Relaxed structures from a DFT study of Sc on Pb's site in Pb2ZrTiO6 (R3m)

They can include metastable forms and reference structures, such as a clean host or a free molecule. Learned potentials proposed many of the starting structures, and made any amorphous part.

A periodic cell (36 O, 11 Pb, 1 Sc, 6 Ti and 6 Zr atoms, net moment 1 μB), relaxed in DD-RSH-CAM:
60
Lattice="5.7339 -6.621 -4.7477 -2.867 8.2762 -4.7477 5.7339 6.621 4.7477" pbc="T T T"
O 4.195 2.445 -7.656
Pb 2.802 4.897 -7.126
Ti 2.838 1.652 -6.255
O 2.799 3.339 -5.385
O 1.475 5.899 -5.351
O 7.229 5.86 -5.401
O 5.592 -1.659 -5.305
O 4.281 0.909 -5.348
O 4.412 5.669 -5.243
Pb 2.947 -1.573 -4.766
Pb 5.609 3.314 -4.787
Pb 2.93 8.152 -4.669
Zr 5.888 -0.089 -3.921
Zr 8.501 5.013 -3.89
Zr 2.781 4.869 -3.841
O 6.9 4.237 -2.998
O 3.055 -3.13 -2.899
O 4.113 -0.529 -2.936
O 4.058 3.627 -2.888
O 1.164 4.202 -2.881
O 2.994 6.622 -2.862
O 8.6 6.737 -2.864
O 1.481 8.909 -2.898
O 4.208 9.084 -2.875
O 7.239 9.065 -2.894
O 7.212 -0.997 -2.795
O 5.65 1.629 -2.83
Pb 8.815 1.71 -2.407
Pb -0.106 6.63 -2.425
Pb 5.674 6.71 -2.375
Sc 3.717 1.453 -2.208
Ti 2.833 -1.63 -1.508
Ti 8.562 -1.641 -1.474
Ti 0.104 3.264 -1.489
Ti 5.85 3.305 -1.516
Ti 2.834 8.321 -1.479
O 2.896 0.106 -0.73
O 10.101 2.391 -0.58
O 1.451 2.55 -0.572
O 7.292 2.564 -0.555
O 5.52 5.102 -0.58
O 1.442 7.431 -0.558
O 4.28 7.592 -0.552
O 2.79 9.963 -0.633
O 4.374 12.45 -0.559
O 8.587 -0.045 -0.531
O 4.304 2.346 -0.531
O 7.183 7.461 -0.55
Pb 11.402 0.071 -0.001
Pb 3.104 4.902 -0.036
Pb 5.563 9.936 0.016
Zr 2.877 1.628 0.861
Zr 8.575 1.713 0.879
Zr 5.781 6.634 0.885
O 4.194 10.642 1.832
O 3.03 3.37 1.855
O 7.201 5.665 1.86
O 4.19 5.818 1.86
O 5.677 8.418 1.87
Pb 5.619 3.392 2.303

A periodic cell (36 O, 12 Pb, 6 Ti and 6 Zr atoms), relaxed in DD-RSH-CAM with forces of up to 0.17 eV/Å left:
60
Lattice="5.7339 -6.621 -4.7477 -2.867 8.2762 -4.7477 5.7339 6.621 4.7477" pbc="T T T"
Pb 2.847 1.674 -9.474
O 4.228 2.432 -7.628
Ti 2.847 1.649 -6.238
O 5.68 -1.661 -5.339
O 4.284 0.832 -5.331
O 2.864 3.304 -5.342
O 1.443 5.8 -5.338
O 4.328 5.777 -5.322
O 7.183 5.8 -5.338
Pb 2.947 -1.629 -4.732
Pb 5.668 3.309 -4.727
Pb 2.855 8.266 -4.729
Zr 5.796 -0.011 -3.856
Zr 2.827 4.951 -3.858
Zr 8.544 4.977 -3.861
O 7.265 -0.919 -2.861
O 4.228 -0.85 -2.902
O 5.674 1.736 -2.889
O 1.301 4.097 -2.874
O 4.341 4.059 -2.897
O 7.055 4.066 -2.873
O 2.9 6.702 -2.889
O 8.63 6.716 -2.881
O 1.535 9.041 -2.886
O 4.255 9.005 -2.879
O 7.247 9.037 -2.891
Pb 5.68 -3.313 -2.391
Pb 3.029 1.629 -2.406
Pb 8.726 1.716 -2.405
Pb -0.083 6.632 -2.394
Pb 5.614 6.702 -2.41
Ti 2.84 -1.67 -1.485
Ti 8.564 -1.638 -1.489
Ti 0.053 3.307 -1.486
Ti 5.773 3.323 -1.488
Ti 2.83 8.289 -1.486
O 2.894 -0.016 -0.59
O 8.622 -0.022 -0.574
O 1.415 2.496 -0.557
O 4.308 2.473 -0.592
O 7.153 2.495 -0.565
O 10.043 2.466 -0.587
O 5.669 4.942 -0.572
O 1.43 7.447 -0.583
O 7.175 7.441 -0.579
O 4.289 7.455 -0.585
O 2.861 9.913 -0.581
O 4.335 12.398 -0.565
Pb 2.981 4.945 0.003
Pb 5.649 9.949 0.017
Zr 2.869 1.639 0.877
Zr 8.586 1.673 0.88
Zr 5.778 6.623 0.884
O 4.326 10.683 1.848
O 2.942 3.393 1.854
O 8.67 3.409 1.867
O 4.241 5.738 1.855
O 7.255 5.708 1.876
O 5.675 8.369 1.868
Pb 5.637 3.365 2.346
